{"formula": "PbZnTe2", "sg": "R3m", "xc": "MACE-MPA-0 (machine-learned potential)", "remark": "without LO-TO splitting", "highest phonon wavenumber at q = 0 (without LO–TO splitting) [1/cm]": 167}
{"formula": "B2 W0.5Mo0.5", "case": "+1.5% equibiaxial strain in (001), other strain components zero", "xc": "DFT-PBE", "remark": "without LO-TO splitting", "highest phonon wavenumber at q = 0 (without LO–TO splitting) [1/cm]": 171}
{"formula": "tetragonal Sr2NbPbO6", "sg": "P4/mmm", "xc": "DFT-PBE", "remark": "without LO-TO splitting", "highest phonon wavenumber at q = 0 (without LO–TO splitting) [1/cm]": 699}
{"formula": "hexagonal GaI3O9", "sg": "P6_3", "xc": "DFT-r2SCAN", "remark": "without LO-TO splitting", "highest phonon wavenumber at q = 0 (without LO–TO splitting) [1/cm]": 833}
{"formula": "B20 CoSi", "sg": "P2_13", "experimental value": "highest zone-centre phonon = 420 cm⁻¹ (single crystal, infrared reflectivity)", "xc": "DFT (LDA)", "remark": "without LO-TO splitting", "highest phonon wavenumber at q = 0 (without LO–TO splitting) [1/cm]": 450}
{"formula": "Ba2TiSnO6", "sg": "Pmm2", "xc": "DFT-PBE", "remark": "without LO-TO splitting", "highest phonon wavenumber at q = 0 (without LO–TO splitting) [1/cm]": 648}
{"formula": "trigonal Pb2CdSe3", "sg": "P-3m1", "xc": "DFT-PBE", "remark": "without LO-TO splitting", "highest phonon wavenumber at q = 0 (without LO–TO splitting) [1/cm]": 147}
{"formula": "half-Heusler TiCoAs", "case": "under 5 GPa", "xc": "PET-OMat-S (machine-learned potential)", "remark": "without LO-TO splitting", "highest phonon wavenumber at q = 0 (without LO–TO splitting) [1/cm]": 292}